Compound & Symmetry & Case & Functional & Calculated energy band gap [eV] & experimental value \\
\hline
Sc$_{2}$GeSi$_{2}$ & Pmmn, orthorhombic & - & r²SCAN & 0.0 & - \\
Ga4GeSiS4 & R3m & - & r²SCAN & 0.9 & - \\
LiTaO$_{2}$ & P6$_{3}$/mmc, hexagonal & - & HSE06 & 2.7 & - \\
Al(CN$_{2}$)F & Pmmm, orthorhombic & - & HSE06 & 3.3 & - \\
Se$_{5}$S & C2/c, monoclinic & - & HSE06 & 0.3 & - \\
NbMo2ReTe8 & Pmm2 & - & HSE06 & 1.0 & - \\
Hg$_{2}$CdZnSe$_{4}$ & I$\bar{4}$, tetragonal & - & HSE06 & 0.8 & - \\
Li$_{2}$TiS$_{3}$ & Fddd, orthorhombic & - & DD-r2SCANH & 1.6 & - \\
antimony trifluoride & P6$_{3}$, hexagonal & - & HSE06 & 5.7 & SbF3 (Ama2): optical gap 4.3 eV (UV-vis-NIR absorption edge) \\
Rb$_{2}$HfSb$_{2}$O$_{6}$ & R$\bar{3}$m, rhombohedral & - & HSE06 & 4.6 & - \\
rhombohedral cesium lead fluoride & - & - & G0W0 with spin-orbit coupling & 5.2 & - \\
KAgC$_{2}$ & P4/mmm, tetragonal & - & HSE06 & 3.3 & - \\
Ta$_{2}$NbN$_{3}$S$_{3}$ & P$\bar{1}$, triclinic & - & DD-r2SCANH with spin-orbit coupling & 1.5 & - \\
NbS$_{2}$Br$_{2}$ & P$\bar{1}$, triclinic & - & DD-r2SCANH with spin-orbit coupling & 3.0 & - \\
Li4CuCl5 & Cmmm & - & HSE06 & 3.1 & - \\
Ra$_{2}$P$_{2}$Se$_{6}$ & R$\bar{3}$m, rhombohedral & - & r2SCAN+rVV10 & 1.2 & - \\
RbSrSb & P4/nmm, tetragonal & - & HSE06 & 1.9 & - \\
thallium tetrachloroaurate & C2/c, monoclinic & - & HSE06 & 1.9 & - \\
HfTa$_{2}$B$_{2}$C & Cmmm, orthorhombic & - & r²SCAN & 0.0 & - \\
CaMg$_{2}$Bi$_{2}$ & P$\bar{3}$m1, trigonal & - & HSE06 & 1.1 & - \\
LaCd$_{2}$SbO$_{6}$ & Pc, monoclinic & - & DD-r2SCANH with spin-orbit coupling & 4.2 & - \\
Cs2AgPdI5 & P4/mmm & start: HSE06 & GW (G₀W₀@HSE06) & 1.3 & - \\
Pt$_{3}$Tl$_{4}$ & R$\bar{3}$m, rhombohedral & - & r²SCAN & 0.0 & - \\
La$_{3}$Yb & I4/mmm, tetragonal & - & r²SCAN & 0.0 & - \\
Sr$_{3}$As$_{10}$P$_{4}$ & P2$_{1}$/c, monoclinic & - & HSE06 & 1.9 & - \\
chalcopyrite magnesium germanium arsenide & - & start: r²SCAN & GW (G₀W₀@r2SCAN) & 1.7 & - \\
RbCd(CO$_{3}$)F & P$\bar{6}$m2, hexagonal & - & HSE06 & 3.6 & optical gap 5.05 eV (powder, diffuse reflectance) \\
TlPSe2S & P42/mnm & - & HSE06 & 1.8 & - \\
Zn2SeIBr & Imm2 & - & HSE06+D3 & 2.9 & - \\
ThRhBi & Pnma, orthorhombic & - & r2SCAN+rVV10 & 0.1 & - \\
HgSb$_{2}$S$_{4}$ & C2/m, monoclinic & - & r2SCAN+D4 & 1.4 & - \\
PbZn(BO$_{3}$)I & P3, trigonal & - & HSE06 & 4.5 & - \\